With PBEsol, we obtain for Mg substituting for Al (site 2 of 2) in InGa3Al2N6 [P3m1] (1 in 6) an a-axis lattice constant of 3.222 Å, a lattice parameter c of 15.82 Å, a mean dopant-site bond length (CN = 4) of 2.075 Å and a relative change in volume per atom of 1.280 %.
With r2SCAN, we obtain for an Ag-for-Cd substitution (site 2 of 4) in Cd6SSe5 [R3, rhombohedral] (Ag doping level: 16.7%) an a-axis lattice constant of 7.417 Å, a lattice parameter c of 21.01 Å, a mean dopant-site bond length (CN = 4) of 2.601 Å and a relative change in volume per atom of -1.563 %.
Calculations on a Bi-for-Ge substitution in ordered Si0.5Ge0.5 [P3m1, trigonal] (1/18 substitution) with PBEsol yield an a-axis lattice constant of 3.955 Å, a lattice parameter c of 6.449 Å, a mean dopant-site bond length (CN = 4) of 2.649 Å and a relative change in volume per atom of 1.982 %.
With PBE, we obtain for In2GaAl3N6 [P31m, trigonal] an a-axis lattice constant of 5.688 Å, a lattice parameter c of 5.356 Å, a mass density of 5.137 g/cm³, a mean nearest-neighbor separation of 1.953 Å and a mean nearest-neighbour (NN) distance of aluminum for a coordination number of 4 of 1.956 Å.
Calculations on CaHF [F-43m, cubic] with PBEsol yield an a-axis lattice constant of 5.398 Å, a mass density of 2.537 g/cm³, a mean nearest-neighbor separation of 2.337 Å and a shortest interatomic distance d_min of 2.337 Å.
With r2SCAN, we obtain for C substituting for N (next to 2 Ta and 4 V) in TaNbVN3 [Amm2] (6.67% C) an a-axis lattice constant of 2.813 Å, a lattice constant b of 2.899 Å, a lattice parameter c of 14.96 Å, a mean dopant-site bond length (CN = 6) of 2.162 Å and a relative change in volume per atom of 0.297 %.
With r2SCAN, we obtain for a Ti-for-Hf substitution in L12 HfRh3 (1/8 substitution) an a-axis lattice constant of 3.903 Å, a mean dopant-site bond length (CN = 12) of 2.725 Å and a relative change in volume per atom of -0.801 %.
Calculations on CSi3 [P3m1, trigonal] with r2SCAN yield an a-axis lattice constant of 3.403 Å and a lattice parameter c of 5.866 Å.
With r2SCAN, we obtain for LaY3Se4 [Pm-3m, cubic] an a-axis lattice constant of 5.856 Å.
Calculations on Al substituting for Ga in A15 V3Ga [Pm-3n] (1 in 8) with PBE yield an a-axis lattice constant of 4.789 Å, a mean dopant-site bond length (CN = 12) of 2.672 Å and a relative change in volume per atom of 0.163 %.
With PBE, we obtain for AlN [F-43m, cubic] an a-axis lattice constant of 4.411 Å, a mass density of 3.171 g/cm³, a mean nearest-neighbor separation of 1.910 Å and a shortest interatomic distance d_min of 1.910 Å. Experimentally, AlN (F-43m) has a = 4.38 Å (zincblende). Experimentally, AlN (wurtzite, P63mc) has a density of 3.26 g/cm³ (300 K).
With PBEsol, we obtain for HfTa2C3 [Cmcm, orthorhombic] an a-axis lattice constant of 4.493 Å, a lattice constant b of 13.48 Å, a lattice parameter c of 4.500 Å, a mass density of 14.05 g/cm³, a mean nearest-neighbor separation of 2.226 Å and a shortest interatomic distance d_min of 2.218 Å.
With PBE+D3(BJ), we obtain for a Cl-for-S substitution in Sb2STe2 [R3m, rhombohedral] (1/7 substitution) an a-axis lattice constant of 4.197 Å, a lattice parameter c of 28.32 Å, a mean dopant-site bond length (CN = 3) of 2.979 Å and a relative change in volume per atom of 1.228 %.
Calculations on Bi2Se3 [Pnma, orthorhombic] with PBEsol yield an a-axis lattice constant of 11.71 Å, a lattice constant b of 4.108 Å, a lattice parameter c of 11.40 Å, a mass density of 7.932 g/cm³, a mean nearest-neighbor separation of 2.800 Å and a shortest interatomic distance d_min of 2.749 Å. Experimentally, it has a = 11.83, b = 4.09, c = 11.62 Å (diffraction, on the paper's own axes). Experimentally, Bi2Se3 (R-3m) has a density of 7.51 g/cm³ (298 K).
Calculations on a Cu-for-Ni substitution in CsNiCl3 [P63/mmc, hexagonal] (Cu doping level: 16.7%) with r2SCAN yield an a-axis lattice constant of 7.217 Å, a lattice parameter c of 5.948 Å, a mean dopant-site bond length (CN = 6) of 2.444 Å and a relative change in volume per atom of 0.437 %.
Calculations on Tl2SiF6 [Fm-3m, cubic] with PBEsol yield an a-axis lattice constant of 8.398 Å. Experimentally, it has a = 8.6 Å (J1_1 (K2PtCl6 type), diffraction).
With PBE+D3(BJ), we obtain for 1T-PtSe2 [P-3m1, trigonal] (at a (0001) biaxial strain of +1.6%) an a-axis lattice constant of 3.832 Å and a lattice parameter c of 4.715 Å. Experiment gives unstrained PtSe2 (Cd(OH)2 type, P-3m1) a = 3.728, c = 5.081 Å (293 K, X-ray powder diffraction).
Calculations on an O-for-N substitution (site 2 of 6) in TaWN2 [Pmm2, orthorhombic] (O doping level: 16.7%) with PBEsol yield an a-axis lattice constant of 2.899 Å, a lattice constant b of 2.871 Å, a lattice parameter c of 15.02 Å, a mean dopant-site bond length (CN = 6) of 2.256 Å and a relative change in volume per atom of 0.734 %.
With r2SCAN, we obtain for an atomically thin sheet of Nb2W2MoS10 an a-axis lattice constant of 3.263 Å, a lattice constant b of 14.23 Å and a thickness excluding van der Waals radii of 3.116 Å.
With PBEsol, we obtain for a P-for-C substitution (site 3 of 4) in VSi3C4 [P3m1, trigonal] (1/16 substitution) an a-axis lattice constant of 3.127 Å, a lattice parameter c of 10.42 Å, a mean dopant-site bond length (CN = 4) of 2.159 Å and a relative change in volume per atom of 3.595 %.
Calculations on ordered Ge0.25Si0.75 [R3m, rhombohedral] with PBEsol yield an a-axis lattice constant of 3.888 Å, a lattice parameter c of 19.03 Å, a mass density of 3.136 g/cm³, a mean nearest-neighbor separation of 2.366 Å and a shortest distance between non-H atoms of 2.351 Å.
With PBEsol, we obtain for InAl2P3 [P3m1, trigonal] an a-axis lattice constant of 3.963 Å, a lattice parameter c of 9.717 Å, a mass density of 3.288 g/cm³, a mean nearest-neighbor separation of 2.391 Å and a shortest interatomic distance d_min of 2.354 Å.
With PBE, we obtain for GaAl2N3 [Cm, monoclinic] an a-axis lattice constant of 11.57 Å, a lattice constant b of 3.157 Å and a lattice parameter c of 7.475 Å.
With PBE+D3(BJ), we obtain for Sb substituting for Zr in HfZrTiSe6 [P3m1] (1 in 4) an a-axis lattice constant of 3.680 Å, a lattice parameter c of 17.86 Å, a mean dopant-site bond length (CN = 6) of 2.734 Å and a relative change in volume per atom of 1.375 %.